Simulation summary

## Ge1 Lu2 Mg1 O6 (R3, No. 146), +2.4% biaxial strain in the (0001) plane
GGA-PBEsol results
volume: 11.4 Å³/atom

## In1 Ir1 Rh1 Ti1 (I-4m2, No. 119), -0.5% biaxial strain in the (001) plane
GGA-PBEsol results
volume: 15.3 Å³/atom

## Ba2 Cu3 S5 (Cmmm, No. 65)
N12 results
volume: 23.2 Å³/atom

## Cu1 Pt2 (C2/c, No. 15)
EAM (force field) results
volume: 13.6 Å³/atom

## As1 Se3 Tl3 (R3m, No. 160), at 1 GPa
HSE results
volume: 29.1 Å³/atom
measured: As1 Se3 Tl3 (R3m) at ambient pressure: volume = 28.50 Å³/atom (diffraction)

## MgPbTi2O6 (Pmm2)
r²SCAN results
volume: 12.9 Å³/atom

## Pt1 S1 Se3 Ti1 (Pm, No. 6), +1.5% biaxial strain in the (100) plane
rVV10 results
volume: 21.9 Å³/atom

## C40 TaGe₂
optB88-vdW results
volume: 16.8 Å³/atom
measured: volume = 15.79 Å³/atom (diffraction)

## Cu1 Rh2 Ru1 Sc8 (I4/mmm, No. 139)
GGA-PBEsol results
volume: 19.2 Å³/atom

## O5 Sb2 (C2/c, No. 15)
MACE-MPA-0 (machine-learned potential) results
volume: 12.0 Å³/atom
measured: volume = 11.37 Å³/atom (diffraction)

## Ga1 La1 Ni2 (P6₃/mmc, No. 194)
GGA-PBEsol results
volume: 17.7 Å³/atom

## Ag3 P1 S4 (Pmn2₁, No. 31), +1% biaxial strain in the (001) plane
HSE results
volume: 22.2 Å³/atom
measured: unstrained Ag3 P1 S4 (Pmn21): volume = 21.32 Å³/atom (diffraction)